DFT results

RbK3Ge2As4 (Cm), -2% axial strain in the [100] direction / AM05 / calculated direct band gap: 1.062 eV
GaLaSe2 (P21), under biaxial strain of +2% in the (001) plane / B1WC / calculated direct band gap: 1.515 eV
CaIrO3-type MgGeO3, under biaxial strain of +0.5% in the (100) plane / hybrid DFT (HSE06) / calculated direct band gap: 4.682 eV [experimental value: unstrained MgGeO3 (Pbca): optical gap 5.68 eV (polycrystal, 295 K, diffuse reflectance)]
NbAlSr2O6 (Fm-3m), under biaxial strain of +0.5% in the (110) plane / HLE17 / calculated direct band gap: 3.151 eV